Computed values

AlN (aluminum nitride), +1% biaxial strain parallel to (10-10), zero out-of-plane strain; GGA-PBE (remark: without LO-TO splitting); ω_max(Γ): 691 cm^-1; vs experimental value: AlN (F-43m): highest zone-centre phonon 646 cm⁻¹ (film, infrared spectroscopic ellipsometry)
KCdSb [P4/nmm], +0.75% uniaxial strain along [110]; SevenNet-0+D3(BJ) (machine-learned potential) (remark: without LO-TO splitting); ω_max(Γ): 130 cm^-1
rhombohedral LiAsF6 (lithium hexafluoroarsenate) [R-3], at the lattice parameters of LiPF6; GGA-PBEsol (remark: without LO-TO splitting); ω_max(Γ): 674 cm^-1; vs experimental value: unstrained LiAsF6 (R-3): highest zone-centre phonon 712 cm⁻¹ (powder, infrared absorption)
rhombohedral BiAsSTe2 [R3m]; r2SCAN+rVV10 (remark: without LO-TO splitting); ω_max(Γ): 215 cm^-1